tetragonal TeO2 in P4_2/mnm, tetragonal / MACE-MPA-0 (machine-learned potential) (remark: without LO-TO splitting) / highest Γ-point phonon frequency: 503 1/cm; vs measured: TeO2 (P43212): highest zone-centre phonon = 786 cm⁻¹ (single crystal, 85 K, Raman scattering)
Li2NiTiS4 in P2/m / PET-OMat-S (machine-learned potential) (remark: without LO-TO splitting) / highest Γ-point phonon frequency: 419 1/cm